First-principles data

Formula & Symmetry & Case & Theory & Mean atomic volume [Å³ per atom] & expt. \\
\hline
L12 Pt$_3$In & Pm$\bar{3}$m & (001) in-plane biaxial strain of -1% & MACE-MPA-0 (machine-learned potential) & 17 & unstrained Pt3In (Pm-3m): volume = 15.86 Å³/atom (diffraction) \\
TiTaNbAl5 & P4/mmm & - & PBEsol & 16 & - \\